Crystal  Space group  Case  Theory  Volume [Å³ per atom]  experimental value
ordered SnS₀.₅Se₀.₅  Pmn2₁, No. 31  -  rev-vdW-DF2  26  -
TbNi4Sb12  Im-3  -  PBE  24  -
Bi1 Mg1 Re1 Sb1  I4/mmm, No. 139  at 2 GPa  PET-OMAD-S (machine-learned potential)  21  -
ordered Sn₀.₅Si₀.₅O₂  P2, No. 3  -  PET-MAD-S 1.6 (machine-learned potential)  15  -
anatase (titanium dioxide)  -  -  LDA  11  volume = 11.35 Å³/atom (298 K, diffraction)
As2 Cl2 In1 Ta1  Pm, No. 6  -1.6% biaxial strain in the (001) plane  optB88-vdW  26  -
Ga1 P2 Y1  P4̄m2, No. 115  -  PET-OMAD-S+D3(BJ) (machine-learned potential)  24  -
Heusler Co2MnGa  Fm-3m  -0.75% uniaxial strain along [110]  PBE  12  -
orthorhombic dicalcium silicide  -  -  SevenNet-0+D3(BJ) (machine-learned potential)  26  -
Au2 Mo1 O6 Ti1  P4/mmm, No. 123  -  AM05  12  -
wurtzite indium phosphide  P6₃mc, No. 186  -  PBE  26  InP (F-43m): volume = 25.27 Å³/atom (diffraction)
MoMnB8  P2/m  -  SevenNet-l3i5 (machine-learned potential)  8  -
Hf2 O6 Rb1 Y1  P4/mmm, No. 123  -  PBE  14  -
rhombohedral antimony triselenide  R3̄m, No. 166  -  PBE+D3  27  Sb2Se3 (Pnma): volume = 27.09 Å³/atom (diffraction)
Ta2Nb3C5  Immm  +1.5% uniaxial strain along [100]  revPBE  11  -
CoGe  F-43m  -  SevenNet-l3i5 (machine-learned potential)  18  -
Pt2Pd2GeSi3  Pm  -0.75% uniaxial strain along [010]  SevenNet-l3i5 (machine-learned potential)  16  -
Al1 Ga2 In1 O6  P3̄m1, No. 164  +1% biaxial strain in the (0001) plane  PBEsol  11  -
ordered Ge₀.₅Si₀.₅O₂  Cmmm, No. 65  -2% biaxial strain in the (001) plane  PET-OMat-S (machine-learned potential)  9  -
BeCd2ZnSe4  Pmm2  -  PET-OMat-S (machine-learned potential)  25  -
rutile VO2  P42/mnm  -  PBEsol  10  volume = 9.77 Å³/atom (diffraction)
wurtzite cadmium telluride  P6₃mc, No. 186  -  r2SCAN  35  CdTe (F-43m): volume = 34.01 Å³/atom (diffraction)
WC-type niobium nitride  -  +1.2% biaxial strain in the (10-10) plane  PBEsol  11  unstrained NbN (P-6m2): volume = 10.44 Å³/atom (diffraction)
Co1 Ni1 Si4  P4/mmm, No. 123  -0.75% uniaxial strain along [100]  SevenNet-0 (machine-learned potential)  13  -